Simulation summary

When CdPTe3 (C2/m) (+3.6% biaxial strain in the (001) plane, other dimensions held) is calculated with PBE+D3(BJ), the calculated lowest direct bandgap is 0.747 eV.
When GeSi2 (I-4m2) (+2% uniaxial strain along [001], other dimensions held) is calculated with GW (G0W0@PBE), the calculated lowest direct bandgap is 1.201 eV.
We ran HSE06@PBE on AlBN2 (P-62m) and found that its calculated lowest direct bandgap is 3.967 eV.
We ran WC on AuBr (I41/amd) (at 6 GPa) and found that its calculated lowest direct bandgap is 0.989 eV.
We ran vdW-DF2 on SiGe5N8 (Pm) (+1.5% biaxial strain in the (001) plane, other dimensions held) and found that its calculated lowest direct bandgap is 2.260 eV.
When Mg2CdHg2Te5 (I-4m2) is calculated with B3LYP, the calculated lowest direct bandgap is 1.640 eV.
We ran GGA-PBE on Ag5PS4Cl2 (Amm2) and found that its calculated lowest direct bandgap is 1.620 eV.
When Mg5ZnO6 (P4/mmm) is calculated with HSEsol, the calculated lowest direct bandgap is 5.403 eV.
We ran BLYP on Y3Sc2Al2N7 (R3m) (-0.5% biaxial strain in the (0001) plane) and found that its calculated lowest direct bandgap is 0.995 eV.
We ran WC on SnSi2 (C2/m) and found that its calculated lowest direct bandgap is 0.529 eV.
We ran r²SCAN on dicesium trisulfide (Cs2S3) (Cmc21) (+5.4% shear strain between [010] and [001]) and found that its calculated lowest direct bandgap is 1.734 eV.
When tetragonal germanium(IV) oxide (-2% biaxial strain in the (001) plane) is calculated with GW (G0W0@PBE), the calculated lowest direct bandgap is 3.363 eV. Experiment gives unstrained GeO2 (rutile, P42/mnm) a band gap of 4.68 eV (10 K, optical absorption).
We ran r2SCAN+D3(BJ) on alpha-quartz SiO2 (P3221) (+2% biaxial strain in the (0001) plane, other dimensions held) and found that its calculated lowest direct bandgap is 6.646 eV. As measured, unstrained SiO2 (P42/mnm) has an optical gap of 8.75 eV (single crystal, 290 K, optical absorption threshold).
When ordered Ga0.5Al0.5N (Pmn21) is calculated with LDA, the calculated lowest direct bandgap is 2.953 eV.
When SnGe2Si3N8 (C2) (-2.4% biaxial strain in the (001) plane) is calculated with HSE06@PBE, the calculated lowest direct bandgap is 3.913 eV.
When Mo2SSe2Te (P3m1) (+0.5% biaxial strain in the (0001) plane) is calculated with r²SCAN, the calculated lowest direct bandgap is 1.469 eV.
We ran GW (G0W0@PBE) on SnPtS4 (P2/m) (+2% biaxial strain in the (100) plane) and found that its calculated lowest direct bandgap is 1.538 eV.
When AgCu2Al3O6 (C2/m) (-1.5% biaxial strain in the (001) plane, other dimensions held) is calculated with GGA-PBEsol, the calculated lowest direct bandgap is 2.328 eV.
We ran GW (G0W0@PBE) on Cs2NaCl3 (P-3m1) and found that its calculated lowest direct bandgap is 7.371 eV.
When ordered AlP0.5As0.5 (P3m1) (+3% uniaxial strain along [0001]) is calculated with GW (G0W0@PBE), the calculated lowest direct bandgap is 2.833 eV.
When B1 lead monosulfide is calculated with GLLB-SC, the calculated lowest direct bandgap is 0.938 eV. Experimentally, PbS (Fm-3m) has a smallest direct gap of 0.41 eV (rocksalt, 300 K, direct).
We ran HSE06@PBE on ordered Ge0.125Si0.875C (P3m1) (+1.5% uniaxial strain along [0001], other dimensions held) and found that its calculated lowest direct bandgap is 4.352 eV.
We ran HSE06@PBE on ordered W0.25Mo0.75S0.75Te1.25 (Pm) (-0.8% biaxial strain in the (001) plane) and found that its calculated lowest direct bandgap is 1.472 eV.
We ran GLLB-SC on theta-aluminum(III) oxide (+3% biaxial strain in the (001) plane) and found that its calculated lowest direct bandgap is 7.643 eV. Experiment gives unstrained Al2O3 (R-3c) a band gap of 9.0 eV.
When Ga3PAs2 (P3m1) is calculated with GW (G0W0@PBE), the calculated lowest direct bandgap is 1.334 eV.
We ran GGA-PBE on boron nitride (BN) (P-6m2) (+2.25% shear strain between [1-100] and [0001]) and found that its calculated lowest direct bandgap is 4.417 eV. Experimentally, BN (hexagonal (h-BN), P63/mmc) has a smallest direct gap of 6.45 eV (film, doped, 300 K, photocurrent excitation spectroscopy).
We ran HSE06@PBE on hexagonal gallium mononitride (+3.6% biaxial strain in the (0001) plane, other dimensions held) and found that its calculated lowest direct bandgap is 2.296 eV. When unstrained GaN (2H, P63mc) is measured, the band gap is 3.4 eV.
When ordered Cd0.5Hg0.5Se (P3m1) is calculated with r²SCAN (remark: doubtful: the gap is so narrow that the bands may be crossed or inverted), the calculated lowest direct bandgap is 0.135 eV.
We ran GLLB-SC on AlB2N3 (Amm2) and found that its calculated lowest direct bandgap is 5.297 eV.
We ran LAK on alpha-dilithium oxide (-1% biaxial strain in the (111) plane) and found that its calculated lowest direct bandgap is 6.799 eV.
We ran r²SCAN on ordered Na0.5Li0.5NbO3 (R3) and found that its calculated lowest direct bandgap is 3.764 eV.
We ran HSE06@PBE on HfGe3O8 (Cmmm) (-1.2% biaxial strain in the (001) plane) and found that its calculated lowest direct bandgap is 3.888 eV.